Relaxed structures from a DFT study of α-Ga2O3 (R-3c) with Sb on 3.12% of the Ga sites (1.3×10²¹ cm⁻³); periodic array of neutral dopants, at the undoped r2SCAN lattice

They can include metastable forms, forms that only their symmetry keeps from distorting, and reference structures, such as a clean host or a free molecule. Many lattices were held, and may come from another functional.

A doped cell (31 Ga, 48 O and 1 Sb atoms), relaxed in r2SCAN on the undoped crystal's lattice:
80
Lattice="4.9855 8.6352 0 4.9855 -8.6352 0 -4.9855 -2.8784 -8.9624" pbc="T T T"
Ga 0.004 -8.641 -8.659
Ga -2.496 -4.318 -8.66
Ga 2.496 -4.314 -8.66
Ga 0.002 0.001 -8.669
O 0.984 -10.088 -7.851
O 3.261 -2.742 -7.852
O 0.988 -1.43 -7.861
O -1.73 -0.14 -7.86
O 0.747 1.57 -7.86
O 0.746 4.193 -7.851
O 0.75 -7.067 -7.821
O -1.506 -5.751 -7.821
O 3.461 -5.755 -7.826
O 0.761 -4.455 -7.821
O -1.729 -2.761 -7.827
O 3.258 -0.12 -7.826
Ga 2.487 -7.213 -7.029
Ga 0.02 -2.877 -7.029
Ga 4.987 -2.879 -7.023
Ga 2.484 1.453 -7.029
Ga 0.001 -5.757 -6.405
Ga -2.489 -1.46 -6.445
Ga 2.51 -1.428 -6.445
Ga -0.018 2.886 -6.445
O 1.758 -8.526 -5.652
O 1.521 -2.852 -5.651
O 1.711 2.74 -5.652
O 1.727 -5.882 -5.554
O -0.753 -4.201 -5.553
O 4.221 -4.182 -5.612
O -0.75 -1.566 -5.616
O 4.241 -1.565 -5.611
O 1.732 0.131 -5.616
O -0.978 1.432 -5.616
O 4.016 1.445 -5.555
O 1.514 5.744 -5.611
Ga 2.501 -4.273 -4.782
Ga 0 -0.001 -4.783
Ga 5.023 -0.028 -4.784
Ga 2.453 4.298 -4.782
Ga 2.565 -7.216 -4.215
Ga 4.988 -2.879 -4.192
Ga -0.015 -2.809 -4.215
Ga 2.442 1.387 -4.215
O 3.5 -8.669 -3.374
O 3.235 -5.621 -3.354
O 1.14 -4.041 -3.366
O 0.773 -1.271 -3.373
O 3.49 0.008 -3.356
O 5.904 1.038 -3.366
O 0.715 1.303 -3.373
O 2.934 3 -3.364
O 3.254 5.607 -3.353
O 5.898 -4.292 -3.34
O 3.31 -2.96 -3.338
O 5.757 -1.384 -3.339
Sb 4.987 2.877 -2.731
Ga 4.975 -5.761 -2.54
Ga 7.492 -1.45 -2.54
Ga 2.497 -1.427 -2.54
Ga 2.55 -4.257 -1.931
Ga 5.012 -0.08 -1.932
Ga 0.002 0 -1.95
Ga 2.415 4.333 -1.93
O 4.223 -7.068 -1.125
O 4.241 -4.444 -1.091
O 1.747 -2.726 -1.091
O 6.716 -2.743 -1.091
O 4.005 -1.45 -1.09
O 1.741 -0.123 -1.126
O 6.74 -0.15 -1.093
O 4.246 1.516 -1.101
O 1.488 2.873 -1.092
O 6.536 2.917 -1.099
O 4.179 4.201 -1.097
O 4.011 7.191 -1.126
Ga 4.987 -2.879 -0.264
Ga 2.492 1.433 -0.299
Ga 7.485 1.438 -0.298
Ga 4.984 5.762 -0.298
